According to PBE0@PBE, PbSnO<sub>2</sub> (Pma2, orthorhombic) ((001) biaxial strain, ε = -1%) has a calculated minimum vertical band gap of 3.334 eV.
According to HSE06@PBE, LiNO3 (lithium nitrate) (R-3c) (uniaxial strain ∥ [11-20]: +2.25%, transverse dimensions constant) has a calculated minimum vertical band gap of 5.551 eV.
According to Vashishta (force field), β-SiC has an average volume per atom of 10 Å³ per atom. As measured, it has a volume of 10.35 Å³/atom (diffraction).
At the PBEsol level, Ta<sub>3</sub>Nb<sub>3</sub>CN<sub>5</sub> (Cm, monoclinic) (+1.6% biaxial strain parallel to (001), zero out-of-plane strain) shows a mean nearest-neighbour (NN) spacing of 2.199 angstrom, a minimum distance from N to its nearest neighbors of 2.184 angstrom and a longest center-to-vertex distance in the N coordination polyhedron of 2.250 angstrom.